PBEsol run on beta-Sn (I41/amd) finished: D(E) averaged from about 0.2 eV below to about 0.2 eV above E_F = 0.471 states/eV per atom, Fermi-surface average of v_F = 12.85 10⁵ m/s, E − E(diamond structure) = -30.49 meV per atom
LDA (VWN) run on AlB2-type B2Sc finished: D(E) averaged from about 0.2 eV below to about 0.2 eV above E_F = 0.311 states/eV per atom, Fermi-surface average of v_F = 5.966 10⁵ m/s
PBEsol run on IrRu (P4/mmm), using the NbIr cell parameters finished: D(E) averaged from about 0.2 eV below to about 0.2 eV above E_F = 1.147 states/eV per atom, Fermi-surface average of v_F = 5.806 10⁵ m/s
PBEsol run on NaTl-type LiZn (Fd-3m) finished: D(E) averaged from about 0.2 eV below to about 0.2 eV above E_F = 0.303 states/eV per atom, Fermi-surface average of v_F = 10.17 10⁵ m/s, polycrystalline shear modulus in the Voigt-Reuss-Hill approximation = 30.16 GPa, VRH-averaged elastic modulus E = 74.83 GPa, second-order elastic constant C11 = 65.60 GPa, second-order elastic constant C12 = 39.34 GPa
r2SCAN run on Mo2TaTi (P2/m) finished: D(E) averaged from about 0.2 eV below to about 0.2 eV above E_F = 1.075 states/eV per atom, Fermi-surface average of v_F = 4.141 10⁵ m/s, orientationally averaged unscreened plasma frequency = 6.727 eV, directionally averaged resistivity–mean free path product = 5.983 10⁻¹⁶ Ω m²
SCAN run on A15 SiTa3 (Pm-3n) finished: D(E) averaged from about 0.2 eV below to about 0.2 eV above E_F = 1.015 states/eV per atom
PBE run on V2TlS2 (I4/mmm), on the lattice of Ni2TlS2 finished: D(E) averaged from about 0.2 eV below to about 0.2 eV above E_F = 0.558 states/eV per atom
r2SCAN run on AlSiSr (P-6m2) finished: D(E) averaged from about 0.2 eV below to about 0.2 eV above E_F = 0.386 states/eV per atom, Fermi-surface average of v_F = 6.009 10⁵ m/s, orientationally averaged unscreened plasma frequency = 3.996 eV, ω_p (basal plane) = 4.322 eV, c-axis Drude plasma frequency = 3.249 eV, directionally averaged resistivity–mean free path product = 19.77 10⁻¹⁶ Ω m²
PBEsol run on hcp Mg (P63/mmc), +3% biaxial strain in the (0001) plane finished: D(E) averaged from about 0.2 eV below to about 0.2 eV above E_F = 0.436 states/eV per atom, Fermi-surface average of v_F = 9.284 10⁵ m/s, orientationally averaged unscreened plasma frequency = 7.559 eV, ω_p (basal plane) = 7.543 eV, c-axis Drude plasma frequency = 7.593 eV, directionally averaged resistivity–mean free path product = 9.895 10⁻¹⁶ Ω m²
r2SCAN run on WVC2 (P-4m2) finished: D(E) averaged from about 0.2 eV below to about 0.2 eV above E_F = 0.591 states/eV per atom, Fermi-surface average of v_F = 3.821 10⁵ m/s, orientationally averaged unscreened plasma frequency = 4.871 eV, ω_p (basal plane) = 4.872 eV, c-axis Drude plasma frequency = 4.869 eV, directionally averaged resistivity–mean free path product = 9.423 10⁻¹⁶ Ω m²
PBEsol run on C54 Si2Ti (Fddd), pressurized to 8 GPa finished: D(E) averaged from about 0.2 eV below to about 0.2 eV above E_F = 0.353 states/eV per atom, polycrystalline shear modulus in the Voigt-Reuss-Hill approximation = 134.0 GPa, VRH-averaged elastic modulus E = 324.3 GPa, Poisson's ratio from the Hill-averaged bulk and shear moduli = 0.210, polycrystalline P-wave velocity = 9.130 km/s, polycrystalline shear wave velocity = 5.531 km/s [measured: Si2Ti (Fddd): longitudinal speed of sound 8.63 km/s (at room temperature, from the elastic constants, on a single crystal), transverse speed of sound 5.34 km/s (at room temperature, from the elastic constants, on a single crystal); Si2Ti (Fddd) at ambient pressure: shear modulus 115 GPa, Young's modulus 260 GPa, Poisson's ratio 0.24]
PBEsol run on AlLi (Fd-3m), using the LiZn cell parameters finished: D(E) averaged from about 0.2 eV below to about 0.2 eV above E_F = 0.162 states/eV per atom, Fermi-surface average of v_F = 5.283 10⁵ m/s
LDA run on AuLi3 (Fm-3m), uniaxially strained by -3% along [001] finished: D(E) averaged from about 0.2 eV below to about 0.2 eV above E_F = 0.321 states/eV per atom, Fermi-surface average of v_F = 7.411 10⁵ m/s, E_strain = 0.171 meV per atom, uniaxial normal stress (compression negative) = -0.176 GPa
WC run on N3VZr2 (P-3m1) (remark: doubtful) finished: D(E) averaged from about 0.2 eV below to about 0.2 eV above E_F = 0.493 states/eV per atom
PBE run on α-Pt2Si, uniaxial [100] strain of +2.25%, laterally clamped finished: D(E) averaged from about 0.2 eV below to about 0.2 eV above E_F = 0.277 states/eV per atom, Fermi-surface average of v_F = 9.724 10⁵ m/s, E_strain = 7.043 meV per atom, uniaxial normal stress (compression negative) = 6.192 GPa
optB88-vdW run on RuRh (P-3m1) finished: D(E) averaged from about 0.2 eV below to about 0.2 eV above E_F = 1.080 states/eV per atom, Fermi-surface average of v_F = 4.376 10⁵ m/s
PBEsol run on AlCu (Pmma) finished: D(E) averaged from about 0.2 eV below to about 0.2 eV above E_F = 0.197 states/eV per atom, orientationally averaged unscreened plasma frequency = 5.807 eV, directionally averaged resistivity–mean free path product = 15.03 10⁻¹⁶ Ω m²
r2SCAN run on HfTi2C2N (P-3m1) finished: D(E) averaged from about 0.2 eV below to about 0.2 eV above E_F = 0.222 states/eV per atom
PBE run on AuGeLa (P63mc), ε_biax = +1.5% in the (0001) plane, all other strains zero (remark: doubtful) finished: D(E) averaged from about 0.2 eV below to about 0.2 eV above E_F = 0.117 states/eV per atom
PBEsol run on Al5TaTiZr (P4/mmm) finished: D(E) averaged from about 0.2 eV below to about 0.2 eV above E_F = 0.389 states/eV per atom
PBE+rVV10L run on NbC (P-6m2) finished: D(E) averaged from about 0.2 eV below to about 0.2 eV above E_F = 0.827 states/eV per atom, Fermi-surface average of v_F = 3.633 10⁵ m/s, orientationally averaged unscreened plasma frequency = 5.383 eV, ω_p (basal plane) = 5.544 eV, c-axis Drude plasma frequency = 5.045 eV, directionally averaged resistivity–mean free path product = 7.086 10⁻¹⁶ Ω m²
RPBE run on ε-H2Hf, ε_biax = +1.6% in the (001) plane, all other strains zero finished: D(E) averaged from about 0.2 eV below to about 0.2 eV above E_F = 0.185 states/eV per atom, Fermi-surface average of v_F = 4.703 10⁵ m/s, E_strain = 4.464 meV per atom, mean biaxial stress (tension positive) = 4.934 GPa
r2SCAN run on AuCu I, pressurized to 12 GPa finished: D(E) averaged from about 0.2 eV below to about 0.2 eV above E_F = 0.283 states/eV per atom, Fermi-surface average of v_F = 11.68 10⁵ m/s
LDA run on B19 TiPt (Pmma) finished: D(E) averaged from about 0.2 eV below to about 0.2 eV above E_F = 1.008 states/eV per atom, Fermi-surface average of v_F = 3.420 10⁵ m/s